PET-OMat-S (machine-learned potential) run on ordered CdSe0.25S0.75 [P-43m, No. 215] finished: cell volume per atom = 27.1 Å³/atom
PET-MAD-S 1.6 (machine-learned potential) run on YAgOS [I-4m2, No. 119], at 6 GPa finished: cell volume per atom = 16.9 Å³/atom
CHGNet 0.3.0 (machine-learned potential) run on CuGaO2 (copper gallium oxide) [R3m, No. 160], at 1.5 GPa finished: cell volume per atom = 12.4 Å³/atom; vs experimental value: CuGaO2 (R-3m) at ambient pressure: volume 11.32 Å³/atom (diffraction)
PW91 run on hexagonal cadmium telluride [P63mc, No. 186] finished: cell volume per atom = 36.0 Å³/atom; vs experimental value: CdTe (F-43m): volume 34.01 Å³/atom (diffraction)